First-principles data

Formula	Symmetry	Case	Theory	Remark	Result	expt.
Ga2In3P2As3	C2, monoclinic	-	B1WC	-	calculated direct band gap 1.074 eV	-
CdInLa2	P4/mmm, tetragonal	-	DFT-PBEsol	-	lowest optical-branch frequency at the BZ center (negative for an imaginary mode) 76.63 cm⁻¹	-
Zn3Pt2Rh	P4/mmm, tetragonal	-	MACE-MPA-0 (machine-learned potential)	-	E_form -0.51 eV atom⁻¹	-
TiTaSi4	Cm, monoclinic	-	HISS	-	calculated energy band gap 0.00 eV	-
WSr2O5	C2/c, monoclinic	-	DFT-r2SCAN	-	calculated energy band gap 2.86 eV	WSr2O5 (Pna21): band gap 4.0 eV (powder, UV-vis diffuse reflectance)
NbZrN2	P4/mmm, tetragonal	+1.12% shear strain between [110] and [001]	DFT-PBEsol	without LO-TO splitting	top zone-centre optical mode 532 cm⁻¹	-
NiHfGe	P63mc, hexagonal	-	DFT-PBEsol	doubtful	electron-phonon resistivity at 300 K 40.2 uOhm cm	-
K3Cs3Br2ClI3	Cm, monoclinic	-	DFT-PBEsol	-	one-third of the trace of the high-frequency dielectric tensor 2.797; long-wavelength refractive index n∞ averaged over polarisation directions 1.673	-
TiTa2Si3C6	P3m1, trigonal	-	r2SCAN-L	-	electronic density of states near the Fermi level (within about 0.4 eV) 0.303 states/eV per atom	-
AgGeSiP3	Cm, monoclinic	-	PET-OMAD-S (machine-learned potential)	-	volume 19.8 A^3/atom	-
Bi2OS2	Ibam, orthorhombic	+3% shear strain between [100] and [001]	HISS+SOC	-	calculated energy band gap 1.78 eV	unstrained Bi2OS2 (tetragonal layered, CeOBiS2 type, P4/nmm): band gap 0.99 eV (powder, diffuse reflectance)
Ca2SiSe5	Cm, monoclinic	-	DFT-HSE06	-	calculated energy band gap 1.45 eV	-
hexagonal close-packed Rh	-	at 8 GPa	DFT (LDA)	-	volume 13.0 A^3/atom	Rh (Fm-3m) at ambient pressure: volume 13.75 Å³/atom (diffraction)
Zr3Ti3Ga2P	P-62m	-	DFT-PBEsol	-	electronic density of states near the Fermi level (within about 0.2 eV) 0.766 states/eV per atom; GH 83.11 GPa; Young's modulus (Voigt–Reuss–Hill average) 207.5 GPa; C11 246.5 GPa; C12 72.32 GPa; C13 97.23 GPa	-
GaHgF4	P-1, triclinic	-	HSE06+D3(BJ)	-	volume 14.5 A^3/atom	-
Au2In	Fd-3m	-	DFT-r2SCAN	-	E_form -0.05 eV atom⁻¹	-
ZnPt3	Fmmm, orthorhombic	-	PET-OMat-S (machine-learned potential)	-	volume 15.2 A^3/atom	ZnPt3 (Pm-3m): volume 14.75 Å³/atom (diffraction)
Sn4Al2O11	P-1, triclinic	-	r2SCAN+D3(BJ)	-	volume 12.4 A^3/atom	-
AuIn4Sb5	Imm2, orthorhombic	-	DFT-HSE06	-	electronic density of states near the Fermi level (within about 0.4 eV) 0.341 states/eV per atom	-
Au2InScO6	P2/m, monoclinic	-	DFT-PBEsol	-	compression modulus 149 GPa	-
Cd5S3Te2	I-4m2, tetragonal	-0.75% uniaxial strain along [001]	rev-vdW-DF2	-	total energy per atom referenced to zero strain 0.137 meV/atom; σ (uniaxial, tension positive) -0.151 GPa	-
Cu3BaO4	Cmmm, orthorhombic	+4.5% uniaxial strain along [001]	DFT-PBEsol	doubtful	lowest optical-branch frequency at the BZ center (negative for an imaginary mode) 93.55 cm⁻¹	-
CdBeSSe	Pmm2, orthorhombic	-	LDA (VWN)	-	reciprocal of the direction-averaged inverse hole effective mass 0.323 m₀	-
LiSe8	C2/m	-	rVV10	-	unit-cell parameter a 11.27 angstrom; lattice constant b 8.304 angstrom; unit-cell edge length c 5.566 angstrom; mass per unit volume 4.465 g/cm3; average nearest-neighbour interatomic distance 2.283 angstrom; β angle of the conventional unit cell 114.2 °	-
In3AgAs2Te2	P-4m2, tetragonal	-	PET-OMat-S (machine-learned potential)	-	GH 18.25 GPa; Young's modulus (Voigt–Reuss–Hill average) 47.73 GPa; C11 68.98 GPa; C12 21.65 GPa; C13 33.49 GPa; C33 57.34 GPa	-
LuNi4Sn	Cmmm	-	DFT-PBEsol	-	lowest optical-branch frequency at the BZ center (negative for an imaginary mode) 65.46 cm⁻¹	-
AlCu4Ti	Cmmm, orthorhombic	-	r2SCAN+SOC	-	volume 12.7 A^3/atom	-
Al3GaN2P2	Pm, monoclinic	+3% uniaxial strain along [001]	DFT-r2SCAN	-	unit-cell parameter a 5.632 angstrom; lattice constant b 3.440 angstrom; unit-cell edge length c 6.238 angstrom; mass per unit volume 3.307 g/cm3; average nearest-neighbour interatomic distance 2.040 angstrom; shortest P–neighbor distance in the first coordination shell 2.290 angstrom	-
CdMg2I6	C2/m, monoclinic	-	SCAN0	-	calculated direct band gap 4.652 eV	-
SnAgZr4C2	P-6m2, hexagonal	-	DFT-PBEsol	-	volume 17.2 A^3/atom	-
TlGeSbCl6	P312, trigonal	-	DFT-r2SCAN	-	mass per unit volume 3.521 g/cm3; average nearest-neighbour interatomic distance 2.732 angstrom; unit-cell parameter a 6.900 angstrom; unit-cell edge length c 6.994 angstrom; average Cl-site bond length (2 nearest neighbors) 2.677 angstrom	-
In7P2As2Sb3	I-4m2, tetragonal	-	DFT-HSE06	-	calculated direct band gap 0.266 eV	-